Computed values

1. Ru2ZnB2 (Cmmm, orthorhombic): r²SCAN formation energy -0.22 eV per atom
2. CeSi2 (I4_1/amd, tetragonal): BEEF-vdW theoretical band gap 0.00 eV [experiment: band gap = 0 eV (a metal, no gap)]
3. VReCl6 (P312, trigonal): HSE06 theoretical least direct gap 2.09 eV, density 3.35 g/cm³
4. LiBeN (P63mc): r²SCAN+rVV10 net magnetic moment 0.00 μB per atom
5. Mn2Fe2B (Pbcm, orthorhombic): r²SCAN volume 11.1 Å³ per atom
6. La6YPd3 (P6_3mc, hexagonal): PBE volume 30.4 Å³ per atom
7. LiSbO3 (C2/m, monoclinic): HSE06 theoretical band gap 4.70 eV
8. ScCoGa (Cmcm, orthorhombic): PBEsol density 6.62 g/cm³, states at Fermi level 0.85 per eV per atom
9. GaSe (C2/m): HSE06+D3 formation energy -0.66 eV per atom [experiment: GaSe (phase not stated): formation enthalpy = -38 kcal/mol (298 K)]
10. Lu4Y2MgNi2 (Immm, orthorhombic): r²SCAN formation energy -0.21 eV per atom
11. CsTlCl3 (Fm-3m, cubic): HSEsol net magnetic moment 0.00 μB per atom
12. AlP3O9 (P-3c1, trigonal): r²SCAN electronic permittivity by r2SCAN 2.42
13. K3Mn2OsH9 (R-3m, rhombohedral): r²SCAN with spin-orbit coupling, self-consistent self-consistent anisotropy constant K in r2SCAN -3.09 MJ/m³, self-consistent anisotropy energy per magnetic atom in r2SCAN -1.906 meV
14. Th2N2S (P-3m1): r²SCAN theoretical band gap 1.73 eV
15. RaCl2 (P4/nmm, tetragonal): HSE06 theoretical band gap 5.58 eV
16. wurtzite LiF (P6_3mc, hexagonal): HSE06 volume 10.0 Å³ per atom [experiment: LiF (Fm-3m): volume = 8.17 Å³/atom (diffraction)]